DFT results

MgIn2SiN4 (I-42m, #121) was studied in MACE-MPA-0 (machine-learned potential), where its atomic volume equals 13.2 Å^3/atom. K2LiIrBr6 (P-3m1) was studied in PET-OMat-S (machine-learned potential), where its atomic volume equals 32.1 Å^3/atom. Within DFT (LDA), graphitic ZnO is found to have an atomic volume of 11.0 Å^3/atom. In experiments on ZnO (P63mc), the volume is 11.90 Å³/atom (293 K, diffraction). Within DFT (PBEsol), Ca2Pt3Zn (R-3m, #166) is found to have an atomic volume of 18.0 Å^3/atom. Within hybrid DFT (HSE06), Ca2La2Zn (Cmcm, #63) is found to have an atomic volume of 34.8 Å^3/atom. MgAg2Al2 (C2/m, #12) (3 GPa) was studied in DFT (PBEsol), where its atomic volume equals 16.7 Å^3/atom. Sr2AgHg (Amm2, #38) was studied in rev-vdW-DF2, where its atomic volume equals 32.5 Å^3/atom. Within hybrid DFT (HSE06), ZrNbV4 (F-43m, #216) ([111] axis strained uniaxially by +1%) is found to have an atomic volume of 15.4 Å^3/atom.